Computed values

AM05 run on PtNi₃ (#12), spin polarisation off finished: computed energy band gap = 0.00 eV
GGA-PBE run on Cd₃CS (#47), constrained to the Cd₃CSe lattice finished: computed energy band gap = 0.00 eV
r2SCAN meta-GGA run on CuSe (#63), +1.5% [001] uniaxial strain finished: computed energy band gap = 0.00 eV
HSEsol run on SnSe, atomically thin sheet finished: computed energy band gap = 2.86 eV
HSE06 hybrid DFT run on Y₂OTe₂ (#187), +1% [0001] uniaxial strain finished: computed energy band gap = 1.15 eV
HSE06@PBE run on LaLuO₃ (#156), (0001)-plane biaxial strain: -2% finished: computed energy band gap = 6.03 eV [lab value: LaLuO3 (Pnma): optical gap = 5.6 eV (at an unstated temperature, on a single crystal)]
HSE06@PBE run on ordered Ga₁.₅Al₀.₅O₃ (#8), +2% [010] uniaxial strain (remark: doubtful: the step to a band edge, which was taken from another method's bands, may not hold here) finished: computed energy band gap = 4.42 eV [lab value: Ga1.5Al0.5O3 (alloy, monoclinic beta, C2/m): band gap = 5.15 eV (film, XPS energy loss onset)]
DFT-LDA run on fluorite-type SiO2 (Fm-3m) finished: computed energy band gap = 1.68 eV [lab value: SiO2 (quartz, P3121): band gap = 9.0 eV (approximate)]
GGA-PBEsol run on Ba₂CeMoS₆ (#123) finished: computed energy band gap = 0.00 eV
GGA-PBEsol run on Pb₄AlRuTa₂O₁₂ (#139) finished: computed energy band gap = 0.00 eV
GGA-PBEsol run on VFeB₈ (#10) finished: computed energy band gap = 0.00 eV
HSE06 hybrid DFT run on Sc₂Te₃, atomically thin sheet finished: computed energy band gap = 1.31 eV
DFT-LDA run on ordered SnS₀.₄Se₀.₄Te₀.₂ (#44), +1.5% equibiaxial strain in (010), other strain components zero finished: computed energy band gap = 0.00 eV
HSE06 hybrid DFT run on zinc-blende InN finished: computed energy band gap = 0.23 eV [lab value: band gap = 0.61 eV (zincblende, direct)]
LAK run on LaCrO3 (Pm-3m) (remark: not the ground state) finished: computed energy band gap = 1.56 eV [lab value: LaCrO3 (orthorhombic, Pnma): optical gap = 3.4 eV (optical measurement)]
LAK run on Y₂BiAlO₆ (#225) finished: computed energy band gap = 0.57 eV
HSE06 hybrid DFT run on In2GaAlP4 (Cm), on the lattice of In2GaAlAs4 finished: computed energy band gap = 1.41 eV [lab value: unstrained Al0.25Ga0.25In0.5P (alloy, F-43m): band gap = 2.25 eV (disordered alloy, at direct-indirect crossover composition)]
GGA-PBE run on LaAl₂Ga₂ (#164) finished: computed energy band gap = 0.00 eV
GGA-PBEsol run on Ni₃Sb₂PBr (#5) finished: computed energy band gap = 0.00 eV
SCAN run on ordered GaTe₀.₅Se₀.₂₅S₀.₂₅, atomically thin sheet, biaxial strain ε_∥ = -1.2% finished: computed energy band gap = 1.81 eV
GGA-PBEsol run on NiAs-type PtSn (#194), +2% strain along [112̄0], no Poisson relaxation finished: computed energy band gap = 0.00 eV [lab value: unstrained PtSn (B8_1, P63/mmc): band gap = 0 eV (a metal, no gap)]
HSE06 hybrid DFT run on Cd₂As₃I (#15) finished: computed energy band gap = 1.46 eV
HSE06@PBE run on Na₂WO₄ (#227), +2.4% equibiaxial strain in (001), other strain components zero finished: computed energy band gap = 6.29 eV
GGA-PBE run on Mg₆SnO₇ (#166) finished: computed energy band gap = 0.49 eV